When TaN (phase not stated) is measured, the work function is 4.3 eV (film, approximate, gate metal). At the LDA level, a (11-20)-oriented surface of WC-type TaN (13.2 Å thin film) shows a work function Φ of 4.7 eV.
At the LDA level, a (100)-oriented surface of NbVO4 (P-421m) (4.7 Å thin film) shows a work function Φ of 5.2 eV.
According to PBE, a film, in (001) orientation, of Co (with a thickness of about 12 Å) has a work function Φ of 4.6 eV.
At the PBE level, a (110)-oriented surface of Ni2Co2Fe (I4/mmm) (3.5 Å thin film) shows a work function Φ of 4.7 eV.
At the PBEsol level, a 2D slab of NiO shows a work function Φ of 5.0 eV.
According to r2SCAN, a film, in (11-20) orientation, of LaLu (with a thickness of about 11 Å) has a work function Φ of 2.8 eV.
At the r2SCAN+rVV10 level, a 2D slab of HfTe2 (remark: doubtful) shows a work function Φ of 4.8 eV.
At the PBEsol level, a (110)-oriented surface of rock salt CrN (Fm-3m) (4.3 Å thin film) (remark: not the ground state) shows a work function Φ of 4.6 eV.
At the PBEsol level, the (11-20) surface of WMoC2 (P-6m2) (4.3 Å film) shows a work function Φ of 4.5 eV.
At the PBEsol level, a (100)-oriented surface of MoGeSi (I4mm) (8.2 Å thin film) shows a work function Φ of 4.8 eV.
At the PBEsol level, a (110) film of InPbTe2 (about 13 Å thick ({100} on the underlying cubic axes)) shows a work function Φ of 4.4 eV.
At the PBEsol level, the (100) surface of TiW2 (Fmmm) (4.7 Å film) shows a work function Φ of 3.7 eV.
At the WC level, a (110)-oriented surface of BiNb (I41md) (8.2 Å thin film) shows a work function Φ of 4.0 eV.
At the rev-vdW-DF2 level, a (100)-oriented surface of CoMnCaP2 (I-4m2) (7.6 Å thin film) (remark: doubtful) shows a work function Φ of 4.3 eV.
At the PW91 level, a (100)-oriented surface of SnAg3 (Pmmn) (9.6 Å thin film) shows a work function Φ of 4.3 eV.
According to PW91, a (11-20)-oriented surface of Zr2NC (R-3m) (8.2 Å thin film) has a work function Φ of 2.7 eV.
At the PBEsol level, a (100)-oriented surface of InAu3 (Pmmn) (7.1 Å thin film) shows a work function Φ of 4.9 eV.
Experiment gives Al4Sr (body-centred tetragonal, I4/mmm) a work function of 3.05 eV (film, (001) face, UPS secondary electron cutoff). According to PBEsol, a (100)-oriented surface of Al4Sr (I4/mmm) (4.4 Å thin film) has a work function Φ of 3.8 eV.
According to PBE, the (001) surface of TiAl4 (Immm) (21.1 Å film) has a work function Φ of 4.6 eV.
Measurements on the (111) surface of Ag (Fm-3m) find a work function of 4.56 eV (fcc, single crystal, (111) face). At the PBE level, a (111)-oriented surface of Ag (Fm-3m) (9.6 Å thin film) shows a work function Φ of 4.5 eV.
At the PBE level, a (100)-oriented surface of PdSeS (Pca21) (11.4 Å thin film) shows a work function Φ of 5.1 eV.
According to r2SCAN, the (100) surface of TiW (Cmmm) (6.3 Å film) has a work function Φ of 3.8 eV.
At the PBEsol level, the (10-10) surface of CoNi2Si6 (P-3m1) (9.8 Å film) shows a work function Φ of 4.9 eV.
At the r2SCAN level, a (110)-oriented surface of W2GeSi3 (P4mm) (6.9 Å thin film) shows a work function Φ of 4.4 eV.
According to PBEsol, a film, in (110) orientation, of Fe (about 11 Å thick, with palladium in place of the outermost iron) (remark: doubtful) has a work function Φ of 4.8 eV.
According to PBE+D3(BJ), a 2D slab of PtSSe (P-3m1) (4 layers thick) has a work function Φ of 4.5 eV.
At the LDA level, a (100)-oriented surface of FeLiP (P4/nmm) (7.3 Å thin film) (remark: doubtful) shows a work function Φ of 4.5 eV.
According to PBE, the (010) surface of Pb2Si (Imm2) (20.8 Å film) (remark: doubtful: the cells may differ in a second way, such as a distortion that only some of them made, so their differences needn't come from the stated change) has a work function Φ of 3.8 eV.
According to PBEsol, the (111) surface of L12 Fe3Ni (Pm-3m) (8.0 Å film) has a work function Φ of 5.1 eV.
In the lab, ZrSi2 (Cmcm) shows a work function of 3.95 eV. At the r2SCAN level, a (001)-oriented surface of ZrSi2 (Cmcm) (7.4 Å thin film) shows a work function Φ of 4.3 eV.
At the PBEsol level, a film, in (11-20) orientation, of TaTiC (about 9 Å thick, with aluminum in place of the outermost tantalum) shows a work function Φ of 3.9 eV.
According to PBE, a (110)-oriented surface of SnAuNi2 (Fm-3m) (6.5 Å thin film) has a work function Φ of 4.9 eV.